When ordered Cs₀.₇₅K₀.₂₅H [Pm3̄m] is calculated with LDA, the isotropic aggregate VS is 1.578 km s⁻¹ and the ΘD (elastic) is 174.0 K.
We ran PBEsol on zinc-blende ZnS [F4̄3m] (-0.75% axial strain in the [111] direction) and found that its isotropic aggregate VS is 2.854 km s⁻¹ and its ΘD (elastic) is 355.7 K. Measurements on unstrained ZnS (F-43m) find a transverse speed of sound of 2.78 km/s (from the shear modulus and density). Measurements on unstrained ZnS (zincblende, F-43m) find a Debye temperature of 339 K (calorimetric, low-temperature limit).
When ordered Ba₀.₂₅Sr₀.₇₅Te [Pm3̄m] is calculated with PET-OMAD-S (machine-learned potential), the isotropic aggregate VS is 1.961 km s⁻¹ and the ΘD (elastic) is 193.7 K.
When Sc₃Rh₂Au [P3̄m1] is calculated with PET-OMAD-S (machine-learned potential), the isotropic aggregate VS is 2.001 km s⁻¹ and the ΘD (elastic) is 261.3 K.
We ran PBEsol on InGaN2 [P3m1] (+2.4% biaxial strain in the (0001) plane) and found that its isotropic aggregate VS is 3.294 km s⁻¹ and its ΘD (elastic) is 455.6 K.
When ZnInGaSe₄ [I4̄] is calculated with PBEsol, the isotropic aggregate VS is 2.008 km s⁻¹ and the ΘD (elastic) is 227.8 K.
We ran PET-OMAD-S (machine-learned potential) on ordered Sc₀.₂₅In₀.₇₅N [Pm3̄m] and found that its isotropic aggregate VS is 3.784 km s⁻¹ and its ΘD (elastic) is 542.5 K.
When Al2Mo [P4/mmm] is calculated with PBEsol, the isotropic aggregate VS is 3.588 km s⁻¹ and the ΘD (elastic) is 448.8 K.